Simulation summary

1. MgTi2O5 (space group #63): PBEsol wavenumber of the lowest-lying optical phonon at the Brillouin zone centre (negative if imaginary) 85.77 cm-1, average ε_∞ 3.776, zero-frequency electronic refractive index (directional average) 1.943 [experimental value: refractive index 2.23 (at 589 nm, greatest principal value)]
2. β-Ga2O3, (010)-plane biaxial strain: +1.5%: vdW-DF-cx atomic volume 11 Å³/atom [experimental value: unstrained Ga2O3 (C2/m): volume 10.44 Å³/atom (273 K, diffraction)]
3. AgCd2InS4 (space group #121), (001)-plane biaxial strain: -3%: LDA wavenumber of the lowest-lying optical phonon at the Brillouin zone centre (negative if imaginary) 40.07 cm-1
4. Mg2Zn3Se5 (space group R3m): r²SCAN atomic volume 24 Å³/atom
5. BeZnIBr3 (space group P1): PBEsol+D3(BJ) (remark: doubtful: it includes the strain energy of another functional's geometry) E_f -1.1 eV/atom
6. Ca2AuAs (space group R3m), on the lattice of Ba2AuAs: r²SCAN (remark: doubtful: two programs disagree under PBEsol) average Ca-site bond length (6 nearest neighbors) 3.295 Å
7. TaHfW4Mo2 (space group #115): SCAN+rVV10 (remark: doubtful: it includes the strain energy of another functional's geometry) E_f -0.1 eV/atom
8. Ag2CdGeSe2Te2 (space group #5), under uniaxial strain of -0.5% in the [010] direction: r²SCAN strain energy E_s 0.055 meV/atom, σ_uniaxial (tensile > 0) -0.120 GPa
9. ZnLaYAl (space group #216): r2SCAN-L D(E) averaged from about 0.2 eV below to about 0.2 eV above E_F 0.748 states/eV per atom, Fermi velocity averaged over the Fermi surface 3.134 10⁵ m/s
10. Ag2HgGeSe2Te2 (space group #42), under uniaxial strain of +3% in the [100] direction: PET-MAD-S 1.6 (machine-learned potential) wavenumber of the lowest-lying optical phonon at the Brillouin zone centre (negative if imaginary) 12.09 cm-1
11. LiCd2InSe2S2 (space group #42): PBEsol E_f -0.7 eV/atom
12. CdIn2SnO6 (space group #146), under uniaxial strain of +1.5% in the [1-100] direction: r²SCAN atomic volume 13 Å³/atom
13. Ba2Sr3Pd (space group Immm), -2.4% biaxial strain in the (001) plane, other dimensions held: r²SCAN D(E) averaged from about 0.2 eV below to about 0.2 eV above E_F 0.851 states/eV per atom, strain energy E_s 6.727 meV/atom, avg. in-plane stress (+ = tension) -0.939 GPa
14. VF5 (space group Cc), at 0.5 GPa: r2SCAN+D3(BJ) calculated energy gap 3.7 eV
15. Pd2Cu2InSn (space group #107), (110)-plane biaxial strain: +1.6%: PET-OMAD-S (machine-learned potential) wavenumber of the lowest-lying optical phonon at the Brillouin zone centre (negative if imaginary) 71.02 cm-1
16. zincblende AlN, under uniaxial strain of +4.5% in the [001] direction: r²SCAN atomic volume 11 Å³/atom [experimental value: unstrained AlN (P63mc): volume 10.43 Å³/atom (diffraction)]
17. Ba2TiGeO6 (space group #225): HSE06 CBM effective mass 0.45 m0
18. Na2LiTlI4 (space group #65), (010)-plane biaxial strain: -0.5%: LDA atomic volume 31 Å³/atom
19. Ba3NiO4 (space group #167), under uniaxial strain of +2.4% in the [11-20] direction: rigid-ion Morse (force field) strain energy E_s 2.745 meV/atom, σ_uniaxial (tensile > 0) 1.877 GPa
20. TiRe3S6Te2 (space group #156): r2SCAN+D3(BJ)+SOC D(E) averaged from about 0.4 eV below to about 0.4 eV above E_F 0.610 states/eV per atom, max. atomic spin moment m_s 0.476 Bohr magnetons, max. abs. orbital moment on a single atom 0.133 Bohr magnetons
21. BAl3Sb4 (space group #115): SCAN CBM effective mass 0.13 m0
22. HgHfCl6 (space group #148), under uniaxial strain of +3% in the [0001] direction: r2SCAN+D3(BJ)-ATM (remark: without LO-TO splitting) highest optical phonon frequency at Γ 340 cm-1
23. MgHgS2 (space group P3m1): SevenNet-0 (machine-learned potential) atomic volume 25 Å³/atom
24. GaAlAs2 (space group #166): r²SCAN D(E) averaged from about 0.2 eV below to about 0.2 eV above E_F 0.474 states/eV per atom, Fermi velocity averaged over the Fermi surface 7.228 10⁵ m/s, isotropically averaged Drude plasma energy 6.672 eV, ab-plane unscreened plasma frequency 6.425 eV, free-carrier plasma energy in the c direction 7.140 eV, orientationally averaged ρλ figure of merit 9.795 10⁻¹⁶ Ω m²